First-principles data

| crystal | symmetry | system | expt. | functional | remark | result |
|---|---|---|---|---|---|---|
| GeSiC2 | P-6m2 | at 4.5 GPa | - | r²SCAN+D3(BJ) | - | change in volume -10.66 % |
| SnLi2GeS4 | I-42m | - | - | PET-MAD-S 1.6 (machine-learned potential) | - | energy of formation -0.89 eV/atom |
| Ba4TeSI2 | P2/m | - | - | DFT (PBEsol) | - | volume 38.3 Å³/atom |
| BaMgO2 | P3121 | - | - | r²SCAN+D3(BJ) | - | static permittivity 11.8 |
| chalcopyrite cadmium germanium arsenide | - | +3.6% [001]/[110] shear strain | CdGeAs2 (I-42d): highest zone-centre phonon = 274 cm⁻¹ (at room temperature, by Raman scattering, on a slice of an ingot) | PET-OMAD-S (machine-learned potential) | without LO-TO splitting | top optical phonon 261 cm-1 |
| InCuMg2Se4 | Cm | - | - | HSE12s | - | theoretical band gap 1.26 eV |
| CsK2Cl3 | P-3m1 | - | - | DFT (r2SCAN) | without LO-TO splitting | top optical phonon 178 cm-1 |
| AuRu2Y3 | P4/mmm | +1.5% axial strain in the [100] direction | - | DFT (PBEsol) | - | lowest optical phonon at the zone centre (negative if imaginary) 58.23 cm⁻¹ |